Simulation summary

Task: estimate the DFT (r2SCAN) result for HfZrTa2N4 (space group Pmm2).
Answer: lattice constant a 3.047 Å, lattice constant b 5.524 Å, lattice constant c 5.302 Å, density 12.80 g/cm³ and mean distance to the nearest neighbour 2.217 Å

Task: estimate the DFT-PBEsol result for rhombohedral KGdTe<sub>2</sub> (space group R-3m) (-0.8% strain applied along the [0001] axis).
Answer: lattice constant a 4.471 Å, lattice constant c 24.08 Å, density 5.396 g/cm³, mean distance to the nearest neighbour 3.185 Å, shortest distance from Te to its first shell of neighbours 3.091 Å and longest distance from Te to its first shell of neighbours 3.466 Å
In the lab, unstrained KGdTe2 (R-3m) shows a = 4.497 Å (single crystal, single-crystal X-ray diffraction).

Q: What does r2SCAN+D3(BJ) give for monoclinic Te<sub>2</sub>As<sub>2</sub>Se (space group C2/m)?
A: The lattice constant a is 6.840 Å, the lattice constant b is 3.946 Å, the lattice constant c is 10.08 Å, the density is 6.065 g/cm³, the mean distance to the nearest neighbour is 2.797 Å and the mean distance from As to its 6 nearest neighbours is 2.808 Å.

Q: What does DFT (r2SCAN) give for Sn5GeSi3C3 (space group Cm) (+2% biaxial strain in the (010) plane)?
A: The lattice constant a is 6.805 Å, the lattice constant b is 11.44 Å, the lattice constant c is 6.906 Å, the density is 5.142 g/cm³, the mean distance to the nearest neighbour is 2.248 Å and the shortest distance from Si to its first shell of neighbours is 2.344 Å.

Q: What does r2SCAN+D3(BJ) give for monoclinic NbW<sub>2</sub>S<sub>4</sub>Te<sub>2</sub> (space group Cm) (under an applied pressure of 4.5 GPa)?
A: The lattice constant a is 15.53 Å, the lattice constant b is 3.311 Å, the lattice constant c is 7.176 Å, the density is 8.098 g/cm³, the mean distance to the nearest neighbour is 2.467 Å and the shortest distance from Te to its first shell of neighbours is 2.678 Å.

Q: What does DFT (r2SCAN) give for NaInGeO4 (space group I-4)?
A: The lattice constant a is 5.037 Å, the lattice constant c is 8.880 Å, the density is 4.046 g/cm³ and the mean distance to the nearest neighbour is 1.880 Å.

Task: estimate the DFT (r2SCAN) result for orthorhombic Zr<sub>2</sub>TiCo<sub>6</sub>Sn<sub>3</sub> (space group Immm).
Answer: lattice constant a 4.379 Å, lattice constant b 6.203 Å, lattice constant c 13.14 Å, density 8.743 g/cm³ and mean distance to the nearest neighbour 2.645 Å

Task: estimate the hybrid DFT (HSE06) result for cadmium germanium diphosphide chalcopyrite (-0.5% strain applied along the [001] axis).
Answer: lattice constant a 5.772 Å, lattice constant c 10.79 Å, density 4.566 g/cm³, mean distance to the nearest neighbour 2.393 Å, shortest distance from Cd to its first shell of neighbours 2.567 Å and longest distance from Cd to its first shell of neighbours 2.567 Å
Measurements on unstrained CdGeP2 (chalcopyrite, I-42d) find a = 5.741, c = 10.775 Å (298 K) and a density of 4.48 g/cm³.

Q: What does DFT (r2SCAN) give for rhombohedral CaCuF<sub>6</sub> (space group R-3) (+0.8% biaxial strain parallel to (0001)) (remark: doubtful: two programs disagree under PBEsol)?
A: The lattice constant a is 5.056 Å.

Task: estimate the DFT (r2SCAN) result for tetragonal AgNi<sub>2</sub>AlO<sub>4</sub> (space group I-42m) (-1.2% biaxial strain parallel to (110)).
Answer: lattice constant a 4.962 Å, lattice constant c 7.704 Å, density 5.546 g/cm³, mean distance to the nearest neighbour 1.888 Å, shortest distance from Ag to its first shell of neighbours 2.334 Å and longest distance from Ag to its first shell of neighbours 2.380 Å

Task: estimate the hybrid DFT (HSE06) result for cotunnite HfO2 (space group Pnma).
Answer: lattice constant a 5.533 Å, lattice constant b 3.318 Å, lattice constant c 6.468 Å, density 11.78 g/cm³ and mean distance to the nearest neighbour 2.135 Å
In experiments on HfO2 (phase not stated), the density is 10 g/cm³.

Q: What does DFT (r2SCAN) give for rhombohedral LiYSeTe (space group R3m)?
A: The lattice constant a is 4.199 Å, the lattice constant c is 20.34 Å, the density is 4.849 g/cm³ and the mean distance to the nearest neighbour is 2.913 Å.

Task: estimate the DFT (r2SCAN) result for cubic MgScAu<sub>2</sub> (space group Fm-3m).
Answer: lattice constant a 6.649 Å, density 10.47 g/cm³, mean distance to the nearest neighbour 2.879 Å and shortest distance from Au to another atom 2.879 Å

Q: What does DFT (r2SCAN) give for hexagonal MgNi<sub>2</sub>Cu<sub>3</sub> (space group P6/mmm)?
A: The lattice constant a is 4.736 Å, the lattice constant c is 4.014 Å, the density is 7.078 g/cm³ and the mean distance to the nearest neighbour is 2.449 Å.

Task: estimate the DFT (r2SCAN) result for orthorhombic PdF<sub>4</sub> (palladium(IV) fluoride) (space group Fdd2) (+1.6% biaxial strain parallel to (001)).
Answer: lattice constant a 9.306 Å, lattice constant b 9.576 Å, lattice constant c 5.667 Å, density 4.798 g/cm³, mean distance to the nearest neighbour 1.887 Å and shortest distance from Pd to its first shell of neighbours 1.843 Å
Experiment gives PdF4 (Fdd2) a = 9.37 Å (296 K, X-ray powder diffraction, on the paper's own axes).

Task: estimate the DFT (r2SCAN) result for monoclinic Y<sub>2</sub>Ag<sub>2</sub>Se<sub>3</sub>S (space group Cm) (under an applied pressure of 2 GPa).
Answer: lattice constant a 14.90 Å, lattice constant b 4.124 Å, lattice constant c 7.029 Å, density 5.636 g/cm³ and mean distance to the nearest neighbour 2.619 Å

Task: estimate the DFT (r2SCAN) result for tetragonal NbRh<sub>2</sub>Al<sub>3</sub> (space group P4/mmm).
Answer: lattice constant a 2.950 Å, lattice constant c 9.889 Å, density 7.325 g/cm³, mean distance to the nearest neighbour 2.612 Å and mean distance from Nb to its 12 nearest neighbours 2.887 Å

Task: estimate the DFT-PBEsol result for tetragonal La<sub>6</sub>MnZnN<sub>2</sub> (space group I4/mmm).
Answer: lattice constant a 5.354 Å, lattice constant c 16.17 Å, density 7.034 g/cm³, mean distance to the nearest neighbour 2.589 Å, shortest distance from Zn to its first shell of neighbours 3.156 Å and longest distance from Zn to its first shell of neighbours 3.156 Å

Q: What does DFT (r2SCAN) give for tetragonal InAsS<sub>4</sub> (space group I-4)?
A: The lattice constant a is 5.839 Å, the lattice constant c is 9.299 Å, the density is 3.332 g/cm³ and the mean distance to the nearest neighbour is 2.230 Å.

Task: estimate the r2SCAN+D3(BJ) result for monoclinic HfZrS<sub>2</sub>Te<sub>2</sub> (space group Cm) (+1% biaxial strain parallel to (100)).
Answer: lattice constant a 14.01 Å, lattice constant b 3.864 Å, lattice constant c 6.639 Å, density 5.923 g/cm³, mean distance to the nearest neighbour 2.659 Å and shortest distance from S to its first shell of neighbours 2.518 Å

Q: What does DFT (r2SCAN) give for monoclinic ZnInGaSnN<sub>4</sub> (space group Pm)?
A: The lattice constant a is 4.730 Å, the lattice constant b is 3.366 Å, the lattice constant c is 6.770 Å, the density is 6.542 g/cm³, the mean distance to the nearest neighbour is 2.000 Å and the β of the conventional cell is 90.06 °.

Q: What does DFT (r2SCAN) give for tetragonal ZrNi<sub>6</sub>Al (space group P4/mmm) (-1.5% biaxial strain parallel to (110))?
A: The lattice constant a is 3.661 Å, the lattice constant c is 6.966 Å, the density is 8.370 g/cm³, the mean distance to the nearest neighbour is 2.475 Å, the shortest distance from Ni to its first shell of neighbours is 2.450 Å and the longest distance from Ni to its first shell of neighbours is 2.625 Å.

Task: estimate the DFT (r2SCAN) result for SrLaAu2P2 (space group P-3m1) (-1.2% uniaxial strain along [11-20]).
Answer: lattice constant a 4.296 Å, lattice constant c 8.608 Å, density 8.304 g/cm³, mean distance to the nearest neighbour 2.726 Å, shortest distance from La to its first shell of neighbours 3.197 Å and longest distance from La to its first shell of neighbours 3.292 Å

Q: What does DFT (r2SCAN) give for MnP-type tungsten monophosphide (-1% biaxial strain parallel to (010))?
A: The lattice constant a is 5.680 Å, the lattice constant b is 3.295 Å, the lattice constant c is 6.145 Å, the density is 12.41 g/cm³, the mean distance to the nearest neighbour is 2.449 Å and the shortest distance from P to its first shell of neighbours is 2.449 Å.
When WP (MnP-type orthorhombic, Pnma) is measured, a = 5.722, b = 3.243, c = 6.211 Å (300 K, Pnma setting, powder X-ray diffraction, on the paper's own axes). When unstrained WP (MnP-type, Pnma) is measured, the density is 12.3 g/cm³.

Task: estimate the DFT (r2SCAN) result for cubic CaHfF<sub>6</sub> (space group Fm-3m).
Answer: lattice constant a 8.506 Å, density 3.589 g/cm³ and mean distance to the nearest neighbour 2.033 Å
As measured, it has a = 8.462 Å (ordered ReO3 type, cubic, 298 K).

Task: estimate the DFT (r2SCAN) result for tetragonal Ti<sub>2</sub>VSi<sub>2</sub> (space group P4/mbm) (+0.5% strain applied along the [110] axis).
Answer: lattice constant a 6.461 Å, lattice constant c 3.466 Å, density 4.657 g/cm³, mean distance to the nearest neighbour 2.455 Å, shortest distance from Ti to its first shell of neighbours 2.504 Å and longest distance from Ti to its first shell of neighbours 2.624 Å

Q: What does DFT (r2SCAN) give for tetragonal CdHg<sub>3</sub>Te<sub>4</sub> (space group I-42m) (under an applied pressure of 3 GPa)?
A: The lattice constant a is 6.430 Å, the lattice constant c is 12.86 Å, the density is 7.646 g/cm³, the mean distance to the nearest neighbour is 2.781 Å, the shortest distance from Te to its first shell of neighbours is 2.778 Å and the longest distance from Te to its first shell of neighbours is 2.787 Å.

Q: What does DFT (r2SCAN) give for trigonal Cd<sub>2</sub>Hg<sub>3</sub>Zn<sub>3</sub>S<sub>8</sub> (space group P3m1)?
A: The lattice constant a is 4.016 Å, the lattice constant c is 26.73 Å, the density is 5.691 g/cm³ and the mean distance to the nearest neighbour is 2.429 Å.

Task: estimate the DFT (r2SCAN) result for RbAuS2 (space group P4/mbm).
Answer: lattice constant a 7.778 Å, lattice constant c 3.546 Å, density 5.366 g/cm³ and mean distance to the nearest neighbour 2.645 Å

Task: estimate the DFT (r2SCAN) result for monoclinic Ca<sub>2</sub>La<sub>4</sub>CoNi<sub>3</sub> (space group Cm) (-2% biaxial strain parallel to (001)).
Answer: lattice constant a 7.962 Å, lattice constant b 7.595 Å, lattice constant c 8.887 Å, density 5.521 g/cm³, mean distance to the nearest neighbour 2.845 Å and shortest distance from Ca to its first shell of neighbours 3.399 Å

Q: What does DFT (r2SCAN) give for orthorhombic VFeRhPt (space group Pmmm) (-0.5% strain applied along the [001] axis) (remark: doubtful)?
A: The lattice constant a is 3.698 Å, the lattice constant b is 3.821 Å, the lattice constant c is 3.863 Å, the density is 12.31 g/cm³, the mean distance to the nearest neighbour is 2.659 Å and the shortest distance from Rh to its first shell of neighbours is 2.659 Å.

Task: estimate the r2SCAN+rVV10 result for trigonal Zr<sub>2</sub>SSe<sub>2</sub>Te (space group P3m1).
Answer: lattice constant a 3.803 Å, lattice constant c 12.55 Å, density 5.281 g/cm³ and mean distance to the nearest neighbour 2.684 Å